RbSnP [P63mc] | r2SCAN+rVV10 | mean atomic volume: 30.9 A^3/atom
V<sub>3</sub>B<sub>2</sub> [P4/mbm] | r²SCAN | mean atomic volume: 9.8 A^3/atom [experiment: volume 10.02 Å³/atom (diffraction)]
Y3HfN4 [Pm-3m] | r²SCAN | mean atomic volume: 13.7 A^3/atom
YCu<sub>2</sub>Al [Fm-3m] | r²SCAN | mean atomic volume: 16.6 A^3/atom